{"compound": "NiTi4O4(PO4)4", "space_group": "P21/c", "method": "r2SCAN+U", "volume [Å³ per atom]": 12.0}
{"compound": "Sb3TeI7", "space_group": "P3m1", "system": "121Sb Mössbauer spectrum", "method": "r2SCAN+rVV10", "isomer shift against InSb (Sb) [mm/s]": -8.01, "quadrupole coupling (Sb) [mm/s]": 5.28, "field gradient Vzz (Sb) [×10²¹ V/m²]": -12.0, "field gradient's asymmetry (Sb)": 0.02}
{"compound": "Ta3RuRh2", "space_group": "Imma", "method": "DFT (r2SCAN)", "theoretical band gap [eV]": 0.00}
{"compound": "AgGaAl14", "space_group": "Amm2", "method": "DFT (r2SCAN)", "interband ε2 (3 eV)": 6.7, "interband ε2 (5 eV)": 1.5}
{"compound": "KCr(SeO4)2", "space_group": "C2/m", "method": "DFT (r2SCAN)", "Curie Weiss temperature [K]": -28}
{"compound": "KCaNpBr6", "space_group": "P-31c", "method": "r2SCAN+U", "site moments (Np) [μB]": 3.78}
{"compound": "CsZr2(PO4)3", "space_group": "R-3c", "method": "r2SCAN shifted to the HSE06 gap", "onset of direct absorption at 1 per μm [eV]": 6.50, "theoretical onset above band gap [eV]": 0.12, "onset of direct absorption at 10 per μm [eV]": 6.59, "direct absorption at 589 nm [per μm]": 0.00, "efficiency of an ideal solar cell 0.5 μm thick by direct absorption [%]": 0.0}
{"compound": "LaNi2Bi2", "space_group": "P4/nmm", "method": "DFT (r2SCAN)", "interband ε2 (3 eV)": 14, "interband ε2 (5 eV)": 10}
{"compound": "Pd8In2P", "space_group": "P4/mmm", "method": "DFT (r2SCAN)", "formation energy [eV per atom]": -0.56}
{"compound": "cubic lithium bismuthide", "space_group": "Fm-3m", "method": "GW (G0W0 from r2SCAN)", "theoretical least direct gap [eV]": 1.93, "quasiparticle weight at valence top": 0.78, "quasiparticle weight at conduction bottom": 0.77, "theoretical band gap with spin-orbit coupling [eV]": 0.64, "theoretical least direct gap with spin-orbit coupling [eV]": 1.39, "lab value": "band gap 0.7 eV (thermal gap)"}
{"compound": "CuZr4Te8", "space_group": "F-43m", "method": "r2SCAN+rVV10", "nearest neighbours (Cu–Te) [Å]": 2.53, "nearest neighbours (Zr–Te) [Å]": 2.89}
{"compound": "Mg2MnSbO6", "space_group": "P21/m", "method": "r2SCAN+U", "shear modulus [GPa]": 81.1, "Young's modulus [GPa]": 209, "Poisson ratio": 0.29, "density [g/cm³]": 5.13, "hydrostatic bulk modulus [GPa]": 164, "universal anisotropy index": 0.40}
{"compound": "Ba3Fe2MoO9", "space_group": "P-3m1", "method": "r2SCAN+U", "theoretical band gap [eV]": 2.41}
{"compound": "AgAuZn5", "space_group": "P4/mmm", "method": "DFT (r2SCAN)", "mean Bader basin volume (Ag) [Å³]": 18.4, "mean Bader basin volume (Au) [Å³]": 23.7, "mean Bader basin volume (Zn) [Å³]": 14.1}
{"compound": "Ni4Cu2Zn3", "space_group": "C2/m", "method": "DFT (r2SCAN)", "colour CIELAB (L*)": 79, "colour CIELAB (a*)": 2, "colour CIELAB (b*)": 4, "colour CIELAB (C*)": 5}
{"compound": "Ba3V4S13", "space_group": "C2/c", "method": "hybrid DFT (HSE06)", "theoretical band gap [eV]": 1.90}
{"compound": "SrGeSe2", "space_group": "Pmc21", "method": "r2SCAN+rVV10", "elastic constant (C44) [GPa]": 20.8, "elastic constant (C55) [GPa]": 29.4, "elastic constant (C66) [GPa]": 42.5}
{"compound": "V (vanadium)", "space_group": "Pm-3n", "method": "DFT (r2SCAN)", "volume [Å³ per atom]": 13.5, "lab value": "V (Im-3m): volume 13.83 Å³/atom (298 K, diffraction)"}
{"compound": "Ba3SbO6", "space_group": "P21/c", "method": "DFT (r2SCAN)", "bulk modulus [GPa]": 92}
{"compound": "Sr4RhBr5", "space_group": "C2/m", "method": "hybrid DFT (HSE06)", "theoretical least direct gap [eV]": 1.36, "theoretical band gap with spin-orbit coupling [eV]": 1.33}
{"compound": "GdMo2SbO9", "space_group": "C2/c", "method": "hybrid DFT (HSE06)", "theoretical least direct gap [eV]": 4.26, "theoretical band gap with spin-orbit coupling [eV]": 4.22}
{"compound": "La3Y13O24", "space_group": "P1", "method": "DFT (r2SCAN)", "mean Bader charge (La) [e]": 2.09, "mean Bader charge (Y) [e]": 2.21, "mean Bader charge (O) [e]": -1.46}
{"compound": "ZrTeS4", "space_group": "P2/m", "method": "r2SCAN+rVV10", "electron mass within layers [m_e]": 0.42, "electron density of states mass [m_e]": 1.7, "effective density of conduction states at 300 K [per cm³]": 5.4e+19, "distance to the next conduction band [eV]": 0.09, "hole mass [m_e]": 0.26, "hole mass within layers [m_e]": 0.19}
{"compound": "Sr2In2O5", "space_group": "C2/m", "method": "DFT (r2SCAN)", "gap slope with pressure [meV/GPa]": 46.0, "theoretical gap slope with log volume [eV]": -5.70, "theoretical least direct gap slope with log volume [eV]": -6.03, "hydrostatic bulk modulus [GPa]": 124}
{"compound": "NiIn2SnO6", "space_group": "R3", "method": "r2SCAN+U", "volume [Å³ per atom]": 11.9}
{"compound": "CuCoBrCl3", "space_group": "P1", "method": "r2SCAN+U+rVV10", "effective density of valence states at 300 K [per cm³]": 1.3e+20, "distance to the next valence band of its spin [eV]": 0.18, "distance to the valence top of the other spin [eV]": 0.06}
{"compound": "TaIr2", "space_group": "C2/m", "method": "DFT (r2SCAN)", "mean interband ε2 from 800 to 2500 nm": 36}
{"compound": "Y2CoNiSn4", "space_group": "Pm", "method": "DFT (r2SCAN)", "elastic constant (C44) [GPa]": 44.2, "elastic constant (C55) [GPa]": 19.1, "elastic constant (C66) [GPa]": 44.3, "elastic constant (C15) [GPa]": -1.9, "elastic constant (C25) [GPa]": 5.7, "elastic constant (C35) [GPa]": -10.8}
{"compound": "Ti2Ni2SnSb", "space_group": "I-42d", "method": "DFT (r2SCAN)", "plasma frequency [eV]": 2.76, "rms Fermi velocity [×10⁵ m/s]": 2.93, "resistivity times mean free path [×10⁻¹⁶ Ω m²]": 19.5, "lowest plasma frequency [eV]": 2.70, "highest plasma frequency [eV]": 2.79, "resistivity times mean free path along best axis [×10⁻¹⁶ Ω m²]": 19.1}
{"compound": "Ra2Ca2Sb2O", "space_group": "I4/mmm", "method": "r2SCAN+rVV10 shifted to the HSE06 gap", "refractive index at 589 nm (across c)": 3.10, "refractive index at 589 nm (along c)": 3.21}
{"compound": "ordered YTe0.75S0.25", "space_group": "Cmmm", "method": "r2SCAN+rVV10", "wavelength (dip in reflectance) [nm]": 400, "reflectance (dip in reflectance) [%]": 20}
{"compound": "FeCo2InN", "space_group": "P4/mmm", "method": "hybrid DFT (HSE06)", "theoretical band gap [eV]": 0.00}